## trigonal Ti<sub>2</sub>HfCN<sub>2</sub> in P3m1, trigonal
PBEsol results
unit cell dimension a: 3.082 Å
cell length c: 7.487 Å
density ρ: 8.471 g/cm^3
nearest-neighbor distance averaged over all atoms: 2.152 Å
smallest first-neighbour distance of carbon: 2.152 Å
longest center-to-vertex distance in the C coordination polyhedron: 2.220 Å

## AsP, two-dimensional (2D) nanosheet
PBEsol results
unit cell dimension a: 4.411 Å
unit-cell parameter b: 10.54 Å
nearest-neighbor distance averaged over all atoms: 2.298 Å
geometric thickness (center to center of the outermost atoms): 2.387 Å

## tetragonal B<sub>3</sub>P<sub>2</sub>As in I-4m2, tetragonal
r2SCAN results
unit cell dimension a: 3.263 Å
cell length c: 13.86 Å
density ρ: 3.810 g/cm^3
nearest-neighbor distance averaged over all atoms: 1.986 Å
smallest first-neighbour distance of arsenic: 2.044 Å
longest center-to-vertex distance in the As coordination polyhedron: 2.044 Å

## lead-tin yellow type I (Pb<sub>2</sub>SnO<sub>4</sub>) in P4<sub>2</sub>/mbc, tetragonal, at 4 GPa
PBE results
unit cell dimension a: 8.680 Å
cell length c: 6.380 Å
density ρ: 8.250 g/cm^3
nearest-neighbor distance averaged over all atoms: 2.123 Å
smallest first-neighbour distance of lead: 2.223 Å
longest center-to-vertex distance in the Pb coordination polyhedron: 2.322 Å
experiment: Pb2SnO4 (P42/mbc) at ambient pressure: a = 8.74, c = 6.3 Å (powder)

## ilmenite AgSbO<sub>3</sub>
PBE results
unit cell dimension a: 5.434 Å
cell length c: 16.98 Å
density ρ: 6.371 g/cm^3
nearest-neighbor distance averaged over all atoms: 2.104 Å
experiment: a = 5.327 Å (powder, X-ray diffraction)

## MgAl3B8 in Pmmm, +2.4% biaxial strain in the (001) plane
PBEsol results
unit cell dimension a: 3.344 Å
unit-cell parameter b: 5.365 Å
cell length c: 6.009 Å
density ρ: 2.953 g/cm^3
nearest-neighbor distance averaged over all atoms: 1.965 Å
smallest first-neighbour distance of boron: 1.733 Å

## hexagonal Nb<sub>3</sub>Te<sub>4</sub> in P6<sub>3</sub>/m, hexagonal, +0.5% biaxial strain in the (0001) plane
PBE results
unit cell dimension a: 10.85 Å
cell length c: 3.622 Å
density ρ: 7.105 g/cm^3
nearest-neighbor distance averaged over all atoms: 2.803 Å
smallest first-neighbour distance of tellurium: 2.786 Å
longest center-to-vertex distance in the Te coordination polyhedron: 3.006 Å
experiment: unstrained Nb3Te4 (P63/m): a = 10.671, c = 3.647 Å (X-ray powder diffraction)

## monoclinic Pt<sub>3</sub>PdGe<sub>2</sub>Si<sub>2</sub> in Pm, monoclinic, +0.75% biaxial strain in the (010) plane
r2SCAN results
unit cell dimension a: 5.717 Å
unit-cell parameter b: 3.598 Å
cell length c: 6.157 Å
density ρ: 11.71 g/cm^3
nearest-neighbor distance averaged over all atoms: 2.450 Å
smallest first-neighbour distance of platinum: 2.399 Å

## trigonal PSe in P-3m1, trigonal, +2.25% uniaxial strain along [11-20]
PBE+D3(BJ) results
unit cell dimension a: 3.592 Å
cell length c: 20.57 Å
density ρ: 4.702 g/cm^3
nearest-neighbor distance averaged over all atoms: 2.498 Å
smallest first-neighbour distance of phosphorus: 2.342 Å
longest center-to-vertex distance in the P coordination polyhedron: 2.666 Å

## trigonal InGaAlN<sub>3</sub> in P3m1, trigonal, +2.25% biaxial strain in the (0001) plane
PBEsol results
unit cell dimension a: 3.341 Å
cell length c: 15.85 Å
density ρ: 5.494 g/cm^3
nearest-neighbor distance averaged over all atoms: 1.969 Å
smallest first-neighbour distance of nitrogen: 1.886 Å
longest center-to-vertex distance in the N coordination polyhedron: 2.198 Å

## monoclinic NaFe<sub>11</sub>O<sub>17</sub> in Cm, monoclinic
PBE+U results
unit cell dimension a: 10.41 Å
unit-cell parameter b: 6.006 Å
cell length c: 12.46 Å
conventional-cell β: 106.0 deg

## Pb2SnHfO6 in R3m, -1.5% uniaxial strain along [11-20]
PBE results
unit cell dimension a: 5.862 Å
cell length c: 14.63 Å
density ρ: 9.334 g/cm^3
nearest-neighbor distance averaged over all atoms: 2.134 Å
smallest first-neighbour distance of oxygen: 2.032 Å
longest center-to-vertex distance in the O coordination polyhedron: 2.152 Å

## cubic TiTaRuCu in F-43m, cubic
PBE results
unit cell dimension a: 6.246 Å
density ρ: 10.72 g/cm^3
nearest-neighbor distance averaged over all atoms: 2.705 Å
smallest first-neighbour distance of copper: 2.705 Å
longest center-to-vertex distance in the Cu coordination polyhedron: 2.705 Å

## monoclinic MgZn<sub>3</sub>Cd<sub>2</sub>O<sub>6</sub> in Cm, monoclinic
PBE results
unit cell dimension a: 12.49 Å
unit-cell parameter b: 3.396 Å
cell length c: 8.031 Å
density ρ: 5.443 g/cm^3
nearest-neighbor distance averaged over all atoms: 2.034 Å
conventional-cell β: 104.2 deg

## monoclinic Ti<sub>4</sub>CN<sub>3</sub> in C2/m, monoclinic, -1% biaxial strain in the (010) plane
PBE results
unit cell dimension a: 9.919 Å
unit-cell parameter b: 3.033 Å
cell length c: 5.173 Å
density ρ: 5.319 g/cm^3
nearest-neighbor distance averaged over all atoms: 2.108 Å
smallest first-neighbour distance of titanium: 2.100 Å

## monoclinic Ti<sub>2</sub>SiGe in C2/m, monoclinic, -3.6% biaxial strain in the (010) plane
PBEsol results
unit cell dimension a: 4.208 Å
unit-cell parameter b: 3.780 Å
cell length c: 7.252 Å
density ρ: 5.677 g/cm^3
nearest-neighbor distance averaged over all atoms: 2.596 Å
smallest first-neighbour distance of germanium: 2.666 Å